crystal  space group  system  theory  remark  result  experiment
orthorhombic Ta2S5(010)  No. 59  15.0 Å film  WC  -  work function Φ 5.16 eV  -
hexagonal Rb3Cr2Cl9  No. 194  neutral V(Cl) defect (5-fold site), 28-atom cell, from the pure elements  PET-OMat-S (machine-learned potential)  -  energy of formation 2.26 eV  -
tetragonal Cu2TlTe2  No. 139  Ag(Cu) defect, 1 in 10  r2SCAN meta-GGA  -  ΔE_sub 0.18 eV  -
Hf3S2Se2Te2  -  As(Te) defect in a sheet, 1 in 6  r2SCAN meta-GGA  -  density of electronic states g(E) within roughly 0.4 eV on either side of the Fermi level 0.100 states/eV per atom  -
rhombohedral ordered AlP0.75As0.25(11-20)  No. 160  9.8 Å film  SevenNet-l3i5 (machine-learned potential)  -  surface energy 0.81 J/m2  -
cubic LaY3Se4  No. 221  -  DFT (PBE)  -  bulk modulus B0 77 GPa  -
palladium (Pd)  -  (10-10)-cut slab, about 9 Å thick, with Pt for the outermost Pd  DFT-LDA  -  density of electronic states g(E) within roughly 0.2 eV on either side of the Fermi level 1.518 states/eV per atom  -
tetragonal ordered Mg0.2Zn0.8O(110)  No. 139  6.4 Å film  r2SCAN+D3(BJ)-ATM  -  electron affinity 3.41 eV  Mg0.2Zn0.8O (P63mc): electron affinity 3.7 eV (film, UPS and UV-vis Tauc gap)
zinc-blende gallium antimonide(110)  No. 216  6.5 Å film  HSE06 hybrid DFT  -  ionization potential 4.89 eV  ionisation energy 4.91 eV ((110) face)
monoclinic In3Ga3As2PSb3  No. 6  -  DFT (PBE)  doubtful: it includes the strain energy of another functional's geometry  alloy formation enthalpy from the Pm parent compounds InGaAsSb and InGaPSb 7.807 meV per atom  -
monoclinic ZrGeSi(001)  No. 15  6.8 Å film  PET-OMat-S (machine-learned potential)  -  surface energy 1.43 J/m2  -
SnPtS2Se2  Pm  neutral Pt-on-Se antisite (next to 2 Pt and 1 Sn), 24-atom cell  rev-vdW-DF2  -  calculated width of the largest electronic gap close to EF 0.560 eV; calculated HOMO-LUMO energy gap ΔEHL 0.560 eV  -
hexagonal Ti5Ge3  No. 193  neutral V(Ge) defect, 32-atom cell, Ge-rich  MACE-MPA-0 (machine-learned potential)  -  energy of formation 3.72 eV  -
IrPt  Pmmn  -  DFT (PBEsol)  -  volume 14.5 Å^3/atom  -
hexagonal Zr6AlSiC4  No. 187  neutral V(Zr) defect (site 1 of 3), 36-atom cell  DFT (PBEsol)  -  average outward relaxation of the first-neighbor shell around the defect 0.128 angstrom; largest displacement magnitude among host-lattice atoms 0.354 angstrom  -
monoclinic Fe8CoNi7  No. 10  -  DFT (PBE)  doubtful: it includes the strain energy of another functional's geometry  heat of formation -0.05 eV/atom  -